First-principles data

Within CHGNet 0.3.0 (machine-learned potential), NiAs-type PtSn (space group #194) (-2.4% biaxial strain in the (0001) plane) (remark: doubtful: it relaxed to a cell whose proportions differ from the given one's by over 8%) is found to have a cell volume per atom of 20 A^3/atom. In experiments on unstrained PtSn (P63/mmc), the volume is 19.78 Å³/atom (diffraction).
AgCuSn2 (space group #156) was studied in DFT-r2SCAN (remark: doubtful), where its average Fermi velocity equals 9.570 10⁵ m/s.
Within PET-OMAD-S (machine-learned potential), AgCa2Pd2 (space group #71) is found to have a cell volume per atom of 21 A^3/atom.
Within DFT-r2SCAN, B2 CuPd (at 20 GPa) is found to have a dimensionless electron–phonon coupling λel-ph of 0.096 and an electron mean free path at 300 K of 37.69 nm.
Within revPBE, zincblende AsB (at 8 GPa) is found to have a calculated Eg of 1.1 eV. As measured, AsB (cubic, F-43m) at ambient pressure has a band gap of 1.81 eV.
AgTi (space group #164) was studied in DFT-r2SCAN, where its cell volume per atom equals 17 A^3/atom. As measured, AgTi (P4/mmm) has a volume of 17.17 Å³/atom (diffraction).
Al2As2GaSb (space group #119) was studied in DFT (LDA) (remark: without LO-TO splitting), where its highest optical phonon frequency at Γ equals 371 1/cm.
CaCuSe2 (space group #123) was studied in DFT-PBEsol, where its bulk modulus K equals 57 GPa.
Within DFT-r2SCAN, B2 CuZn is found to have a dimensionless electron–phonon coupling λel-ph of 0.299 and an electron mean free path at 300 K of 18.53 nm.
AuTa (space group P4/mmm) was studied in DFT-PBEsol (remark: without LO-TO splitting), where its highest optical phonon frequency at Γ equals 153 1/cm.
Al4As3Sb (space group #156) was studied in DFT (LDA), where its me* equals 0.13 m₀.
rocksalt BaSe (space group #225) was studied in DFT-PBEsol, where its directional harmonic mean hole mass ⟨1/mh*⟩⁻¹ equals 0.448 m₀, its shear modulus (VRH average) equals 22.82 GPa, its Young's modulus (Voigt–Reuss–Hill average) equals 57.62 GPa, its elastic constant C11 equals 93.86 GPa, its elastic constant C12 equals 13.73 GPa and its elastic constant C44 equals 15.36 GPa.